Computed values

ordered W₀.₆Mo₀.₄Si₂ [Fmmm], +4.5% uniaxial strain along [100] by r2SCAN => N(E) within ~0.4 eV of EF 0.098 states/eV per atom
TaSbO₅ [C2/m] by SevenNet-l3i5 (machine-learned potential) (remark: without LO-TO splitting) => maximum zone-center phonon frequency (no LO-TO splitting) 940 cm^-1
In2GaAlO6 [R3], +1% biaxial strain in the (0001) plane by PBEsol => me* 0.22 mₑ
In₂Ga [P6̄2m] by PBEsol => theoretical VBM–CBM gap 0.00 eV
Cd2HfSnO6 [R3] by SevenNet-0 (machine-learned potential) => lowest optical phonon frequency at Γ (imaginary shown as negative) 77.73 cm^-1
PbSi2CGe2 [Cm] by PBE => cell volume per atom 20.0 A^3/atom
KBa4P3O [I4/mcm] by r²SCAN+D3(BJ)-ATM => G_VRH 20.97 GPa, isotropic Young's modulus in the Voigt–Reuss–Hill (VRH) scheme 52.52 GPa, c11 66.39 GPa, c12 15.43 GPa, c13 20.89 GPa
ordered Cd₀.₅Hg₀.₅Se [P3m1], -3% biaxial strain in the (11-20) plane by Stillinger-Weber (force field) => lowest optical phonon frequency at Γ (imaginary shown as negative) 58.26 cm^-1
SrHfSb2Se2 [P4mm] by r2SCAN => cell volume per atom 25.8 A^3/atom
TiNi₄Al [F4̄3m], -0.8% biaxial strain in the (001) plane by PBEsol => cell volume per atom 11.8 A^3/atom
PtPd3CuAl3 [P4mm] by r2SCAN => lattice parameter a 3.026 Å, cell length c 12.20 Å, D_calc 9.792 g/cc, average nearest-neighbor distance ⟨dNN⟩ 2.603 Å, shortest Pt–neighbor distance in the first coordination shell 2.572 Å, d_max from Pt to its first coordination shell 3.096 Å
MgSn5O6 [P4mm], +1.5% biaxial strain in the (001) plane by r²SCAN+D3(BJ) => theoretical lowest direct bandgap 1.695 eV
YLuO₃ [P3m1], +1.2% biaxial strain in the (0001) plane by PBE (remark: without LO-TO splitting) => maximum zone-center phonon frequency (no LO-TO splitting) 495 cm^-1
Zn2SnS3 [P-3m1] by PET-OMat-S (machine-learned potential) => lowest optical phonon frequency at Γ (imaginary shown as negative) -88.75 cm^-1
Sc3InN4 [C2/m], -3% biaxial strain in the (001) plane by PBE => lattice parameter a 10.36 Å, lattice parameter b 3.142 Å, cell length c 5.693 Å, D_calc 5.546 g/cc, average nearest-neighbor distance ⟨dNN⟩ 2.204 Å, shortest N–neighbor distance in the first coordination shell 2.183 Å
rock-salt tin(II) telluride, at 1.5 GPa by LDA => cell volume per atom 29.6 A^3/atom; vs lab value: SnTe (Fm-3m) at ambient pressure: volume 31.55 Å³/atom (diffraction)